In2Ba3As2P2 (Cm, #8), -0.75% biaxial strain parallel to (001); SOGGA; cell volume per atom: 28.5 Å3/atom
InRuCaBaO6 (F-43m, #216); PBEsol (remark: not the ground state); cell volume per atom: 13.2 Å3/atom
beta-O, external pressure of 0.5 GPa; CHGNet 0.3.0+D3(BJ) (machine-learned potential); cell volume per atom: 18.6 Å3/atom
SnLa4AsTe2 (P2/m, #10); PBEsol; cell volume per atom: 32.1 Å3/atom
PdPtRhW (P4mm, #99); PET-OMat-S (machine-learned potential); cell volume per atom: 15.2 Å3/atom
AlAg2BSe4 (I-4, #82); PBE0; cell volume per atom: 21.8 Å3/atom
YSc4N5 (R-3m), +2% uniaxial strain along [1-100]; PBEsol; cell volume per atom: 11.9 Å3/atom
Pb2CdSeO6 (Fm-3m); SCAN; cell volume per atom: 13.0 Å3/atom
S (P3221, #154); r²SCAN+D3(BJ); cell volume per atom: 23.8 Å3/atom; vs measured: S (Fddd): volume 26.15 Å³/atom (293 K, diffraction)
Au2CuSn (Fm-3m), at 2 GPa; r2SCAN; cell volume per atom: 17.4 Å3/atom
La2CuSn6 (Amm2), +1% biaxial strain in the (001) plane; r2SCAN; cell volume per atom: 27.5 Å3/atom
NbCoNi (Cmcm); PBEsol; cell volume per atom: 12.6 Å3/atom